Simulation summary

Cd₄HgZnSe₃Te₃ (Cm, #8) by Stillinger-Weber (force field) → volume 29.8 Å³ per atom
Tl₃VSeS₃ (R3m, #160) by MACE-MPA-0 (machine-learned potential) → volume 27.9 Å³ per atom
anduoite (ruthenium diarsenide) by PET-MAD-S 1.6 (machine-learned potential) → volume 16.9 Å³ per atom; vs measured: volume = 16.61 Å³/atom (diffraction)
ordered Cd₀.₅Hg₀.₅Se₀.₅Te₀.₅ (R3m, #160) by PBEsol → volume 31.4 Å³ per atom
ordered Hf₀.₅Ti₀.₅Si₀.₅Ge₀.₅O₄ (I-4m2, #119) by SevenNet-l3i5 (machine-learned potential) → volume 10.9 Å³ per atom
Cu₂ZnSnSTe₃ (P1, #1) by rev-vdW-DF2 → volume 27.4 Å³ per atom
MgCdZn₄O₆ (Cm, #8) by PBE → volume 13.0 Å³ per atom
InSb₃Te₆ (Cm, #8) by PET-OMat-S+D3(BJ) (machine-learned potential) (remark: doubtful) → volume 31.0 Å³ per atom